## ordered Sn0.5Si3.5Ge3C (space group Imm2)
GFN1-xTB (tight binding) results
DOS within ~0.4 eV of E_F: 0.204 states/eV per atom

## scheelite scandium orthovanadate, (001)-oriented surface, slab thickness = 10.5 Å
GGA-PBEsol results
VBM depth below vacuum: 7.8 eV

## Sc2IrBiO8 (space group Cmmm), Ir_{Sc}^0 center, calculated in a cell of 24 atoms
r²SCAN+rVV10 results
remark: not the ground state
net spin magnetisation per cell: 2 μ_B
maximum site-projected spin moment: 0.824 μ_B

## La3B2N4, (100) film, about 7 Å thick
r²SCAN results
DOS within ~0.2 eV of E_F: 0.333 states/eV per atom

## FeIr2Zn (space group P4/mmm), In substituting for Zn, 1 in 8
GGA-PBEsol results
DOS within ~0.4 eV of E_F: 0.902 states/eV per atom
electron spin polarization in an energy window around E_F: 0.02 %
net spin magnetisation per cell: 0.117 μ_B
maximum site-projected spin moment: 2.232 μ_B

## In5Al2SiSb6 (space group P1), dopants close together
r²SCAN+D3(BJ) results
calculated HOMO-LUMO energy gap ΔE_HL: 0.000 eV

## ordered Na2AgP0.5Sb0.5 (space group Amm2), Si_{Sb} center, site fraction 1/4
LDA results
remark: doubtful: it includes the strain energy of another functional's geometry
substitution energy: 1.9 eV

## AlB2As3 (space group P3m1)
HSE results
calculated largest E_g near the Fermi energy: 0.988 eV
calculated HOMO-LUMO energy gap ΔE_HL: 0.988 eV

## Al3N2P (space group Cm), V_{P}^0 center (site 1 of 2), calculated in a cell of 36 atoms
LDA results
remark: doubtful: the moment doesn't fit the electron count, so bands are partly filled on this k-mesh
net spin magnetisation per cell: 0.852 μ_B
maximum site-projected spin moment: 0.048 μ_B

## La2ScGe2 (space group P4/mbm)
BEEF-vdW results
remark: doubtful: it includes the strain energy of another functional's geometry
E_f: -0.8 eV/atom

## IrNi4 (space group I4/m), (100)-oriented surface, slab thickness = 8.4 Å
PET-OMat-S (machine-learned potential) results
E_surf: 2.6 J m⁻²

## BaSn2O3 (space group Pca21), P substituting for O (site 2 of 3), 1 in 12
PBEsol+D3(BJ) results
remark: doubtful: it includes the strain energy of another functional's geometry
substitution energy: 4.7 eV

## Sr3Ga2As4 (space group C2/c)
GGA-PBEsol results
cell volume per atom: 26 Å3/atom

## AgAl3 (space group P4/nmm), (110)-oriented surface, slab thickness = 4.1 Å
GGA-PBEsol results
work function φ: 4.5 eV

## MgZr2Au3, (101) surface slab, ~12 Å thick ({301} of the parent tetragonal lattice)
GGA-PBEsol results
work function φ: 4.0 eV

## Au4Cu4In (space group I4/m)
r²SCAN results
DOS within ~0.2 eV of E_F: 0.235 states/eV per atom

## Fe2Co3Ni4 (space group C2/m)
GGA-PBEsol results
a-axis lattice constant: 10.55 Å
b-axis lattice constant: 3.446 Å
c-axis lattice parameter: 5.516 Å

## NiAu7 (space group Fm-3m), In substituting for Au (next to 10 Au and 2 Ni), 1 in 28
GGA-PBEsol results
DOS within ~0.4 eV of E_F: 0.436 states/eV per atom

## filled Re3B-type V3PN
vdW-DF3-opt1 results
DOS within ~0.2 eV of E_F: 0.741 states/eV per atom

## Nb4VC5 (space group C2/m), (110)-oriented surface, slab thickness = 5.9 Å
GGA-PBEsol results
calculated band-gap energy: 0.0 eV

## dithallium tritelluride (Tl2Te3) (space group C2/m), Se_{Te} center (4-fold site), site fraction 1/18
vdW-DF2 results
remark: doubtful
substitution energy: 0.1 eV

## ZrPt5Sb (space group P4/mmm), Ta substituting for Zr, 1 in 4
r²SCAN results
DOS within ~0.4 eV of E_F: 0.486 states/eV per atom

## Cs3Cl2Br (space group P-3m1), O_{Cl} center, site fraction 1/8
r²SCAN results
calculated largest E_g near the Fermi energy: 2.097 eV
calculated HOMO-LUMO energy gap ΔE_HL: 1.915 eV

## A15 Nb3Au, Ir_{Nb} center, site fraction 1/24
vdW-DF-cx results
remark: doubtful: it includes the strain energy of another functional's geometry
substitution energy: -0.5 eV

## Ga6N5As (space group Cm), V_{N}^0 center (site 4 of 5), 24-atom supercell, elemental reference states
r²SCAN results
defect formation energy: 3.4 eV

## B2 ScPt (space group Pm-3m)
GGA-PBEsol results
DOS within ~0.2 eV of E_F: 0.592 states/eV per atom
⟨v_F⟩: 7.601 10⁵ m/s

## SrLa2P (space group R3m), (11-20) surface, 6.1 Å film
r²SCAN results
work function φ: 2.6 eV

## Hf2TiRu4Al (space group Pmmm)
HSE results
cell volume per atom: 15 Å3/atom

## ordered Sn0.2Ge0.8S0.2Se0.8 (space group R3m), (11-20)-oriented surface, slab thickness = 7.9 Å
HSE results
calculated minimum direct band gap: 1.420 eV

## rock-salt plutonium monosulphide
GGA-PBEsol results
cell volume per atom: 21 Å3/atom
observed: volume 21.21 Å³/atom (diffraction)

## HfRh4Zn2Al (space group P4/mmm), Ge_{Al} center, site fraction 1/4
r²SCAN results
a-axis lattice constant: 4.286 Å
c-axis lattice parameter: 6.169 Å
mean dopant-site bond length (CN = 8): 2.569 Å
per-atom volume change ΔV/V_0: 0.115 %

## Li2YO6I (space group R-3)
LDA results
remark: doubtful: it includes the strain energy of another functional's geometry
E_f: -2.0 eV/atom